Calculated properties

Crystal & Symmetry & Case & Functional & Cell volume per atom [Å3/atom] & expt. \\
\hline
Ta₂V₃C₂N₃ & P3m1 & - & SevenNet-l3i5 (machine-learned potential) & 9.9 & - \\
La₄NiPt₃Si₄ & C2 & - & vdW-DF3-opt2 & 21.5 & - \\
Cu₃Ti & Fm3̄m & - & OFR2 & 12.5 & - \\
LaYCo & Immm & +1.6% uniaxial strain along [100] & r²SCAN & 26.3 & - \\
GaAl3N2P2 & P3m1 & - & HSE06 & 15.3 & - \\
MgHfO₃ (magnesium hafnate) & R3̄ & - & MACE-MPA-0 (machine-learned potential) & 11.8 & - \\
Mg₂HgGe & Fm3̄m & - & r²SCAN+D3(BJ) & 19.6 & - \\
ordered Sn₀.₁₂₅Ge₀.₂₅Si₀.₆₂₅ & R3m & - & MS2 & 22.4 & - \\
ordered MgSe₀.₄Te₀.₆ & I4̄m2 & +1.6% uniaxial strain along [001] & LDA & 30.1 & - \\
Cd2GaAl2 & P2/m & - & mBEEF & 19.5 & - \\
LiLaRhSb & F4̄3m & - & PBEsol & 19.4 & - \\
BaTe₃ (barium tritelluride) & P4̄2₁m & - & PBEsol & 33.0 & - \\
ordered In₀.₇₅Al₀.₂₅As₀.₅P₀.₅ & P3m1 & - & r²SCAN & 25.7 & - \\
hexagonal MnCoGe & P63/mmc & +2.4% biaxial strain in the (10-10) plane & PBEsol & 12.1 & - \\
IrRhIn2 & P4/mmm & - & PET-OMAD-S (machine-learned potential) & 16.4 & - \\
SrLa2O4 & Fd-3m & - & r²SCAN+rVV10 & 19.4 & - \\
TaVMo₂ & Cmmm & - & PBEsol & 15.2 & - \\
ordered CdS₀.₄Se₀.₆ & R3m & +0.5% biaxial strain in the (0001) plane & PBEsol & 26.9 & - \\
Ge₇C₉ & P3m1 & - & r²SCAN & 11.4 & - \\
Hg₂Cu₃S₃Te₂ & R3m & - & LDA & 22.0 & - \\
As₃AlN₄ & R3m & - & PBEsol & 15.6 & - \\
RbAuC₂ & P4₂/mmc & - & optB88-vdW & 26.6 & - \\
BaMg2H6 & P4/mmm & - & vdW-DF-C09 & 13.9 & - \\
Rh₂Cu₃ & R3̄m & - & optB88-vdW & 13.8 & - \\
ordered Hg₀.₈Mg₀.₂Se₀.₂Te₀.₈ & R3m & - & r²SCAN+D3(BJ)-ATM & 33.5 & - \\
Rb₃K₃OS₂ & Fmm2 & - & HSE06 & 29.8 & - \\
ordered CaCuAs₀.₅Sb₀.₅ & P6̄m2 & - & HSE06 & 21.9 & - \\
ordered Ba₃Sn₀.₅Ge₀.₅O & Fm3̄m & - & LDA & 29.9 & - \\
TiO₂ (titania) & Pna2₁ & - & HSE06 & 23.9 & TiO2 (P42/mnm): volume 10.41 Å³/atom (diffraction) \\
W₂GeC & P6₃/mmc & - & HSE03 & 13.2 & - \\
γ-MoC & P-6m2 & -2% biaxial strain in the (0001) plane & AM05 & 9.8 & - \\
K₄Cu₃Ag & Pmm2 & - & BEEF-vdW & 35.5 & - \\